Simulation summary

calcium metaniobate (space group #225)
functional: SevenNet-0 (machine-learned potential)
cell volume per atom: 14.1 Å³ per atom
lab value: CaNb2O6 (Pbcn): volume = 12.41 Å³/atom (diffraction)

ordered GaAs₀.₅Sb₀.₅ (space group #25)
functional: PBE
cell volume per atom: 26.8 Å³ per atom

FePt (space group #221)
functional: EAM (force field)
remark: not the ground state; without LO-TO splitting
highest optical phonon frequency at Γ: 229 cm^-1

ScPb2TaO6 (space group Amm2), +1% biaxial strain in the (001) plane
functional: PBE
strain energy per atom: 2.133 meV atom⁻¹
average in-plane stress (σ_xx + σ_yy)/2 (tensile > 0): 2.365 GPa

MoTi (space group #65)
functional: r2SCAN
density of states N(E) averaged over approximately E_F ± 0.2 eV: 1.137 states/eV per atom
Fermi-surface average of v_F: 4.523 10⁵ m/s

MoWN (space group #160), at 6 GPa
functional: SevenNet-l3i5 (machine-learned potential)
cell volume per atom: 12.0 Å³ per atom

ordered W₀.₅Mo₀.₅O₂ (space group #187), +2% biaxial strain in the (0001) plane
functional: HSEsol
theoretical smallest direct gap: 1.962 eV

Pt2Pd2GeSi3 (space group Pm)
functional: PET-OMAD-S (machine-learned potential)
bulk modulus B: 165 GPa